Calculated properties

formula & space group & system & functional & remark & maximum zone-center phonon frequency (no LO-TO splitting) [1/cm] & experiment \\
\hline
B19 AuTi martensite & - & (001) in-plane biaxial strain of +0.5% & r²SCAN & without LO-TO splitting & 209 & - \\
CdGa4Sb4S & R3m & - & PBEsol & without LO-TO splitting & 322 & - \\
orthorhombic Nb-Ru-Rh-Cu compound NbRuRhCu & Pmmm & constrained to the NbRuNiCu lattice & HSE06 & without LO-TO splitting & 273 & - \\
epsilon-FeSi-type NiSi & - & -1.2% [001] uniaxial strain & r²SCAN & without LO-TO splitting & 394 & NiSi (Pnma): highest zone-centre phonon 398 cm⁻¹ (film, Raman scattering at room temperature) \\
tetragonal ZnCu2GeSe4 & I-4 & - & r²SCAN & without LO-TO splitting & 256 & - \\
fergusonite NbLaO4 & - & (010) in-plane biaxial strain of +1% & r²SCAN & without LO-TO splitting & 798 & NbLaO4 (C2/c): highest zone-centre phonon 803 cm⁻¹ (at room temperature, by Raman spectroscopy, on a polycrystal) \\
orthorhombic Pt-Cu compound PtCu3 & Cmmm & - & LDA & without LO-TO splitting & 274 & - \\
rhombohedral ZnHg3STe3 & R3m & (11-20) in-plane biaxial strain of +1.2% & SevenNet-0 (machine-learned potential) & without LO-TO splitting & 248 & - \\
cubic Ar & Pm-3n & - & HSE06+D3 & without LO-TO splitting & 83 & - \\
tetragonal Rh-Ag-In compound Rh2AgIn & P4/mmm & - & HSE03 & without LO-TO splitting & 197 & - \\
rhombohedral GaIn3Te2Se2 & R3m & - & r2SCAN+D3(BJ) & without LO-TO splitting & 244 & - \\
cubic Sr-Mg-Sc compound SrMg4Sc & F-43m & - & BEEF-vdW & without LO-TO splitting & 316 & - \\